According to PBEsol, Au$_{3}$Mg$_{4}$ in I4/mmm, #139 has a mean atomic volume of 18.2 Å³/atom. According to r²SCAN, Ag$_{2}$InSbSe$_{4}$ in Ama2, #40 has a mean atomic volume of 28.8 Å³/atom. At the PBEsol level, TaV$_{6}$ in I4/mmm, #139 shows a mean atomic volume of 13.7 Å³/atom. According to PET-OMat-S+D3(BJ) (machine-learned potential), Bi$_{4}$Se$_{3}$ in R$\bar{3}$m, #166 has a mean atomic volume of 30.1 Å³/atom. According to r²SCAN, Cs$_{2}$PoI$_{6}$ in Fm$\bar{3}$m, #225 (+1.5% (110) biaxial strain) has a mean atomic volume of 49.0 Å³/atom. Experiment gives unstrained Cs2PoI6 (Fm-3m) a volume of 45.52 Å³/atom (diffraction). According to LDA, BaRhPb$_{3}$ in I4mm, #107 has a mean atomic volume of 27.6 Å³/atom. At the LDA level, K4NaLiB2P4 in Cm (at 2 GPa) shows a mean atomic volume of 22.3 Å³/atom. At the r²SCAN+rVV10 level, ZrSnS$_{2}$Te$_{2}$ in P$\bar{3}$m1, #164 shows a mean atomic volume of 27.8 Å³/atom.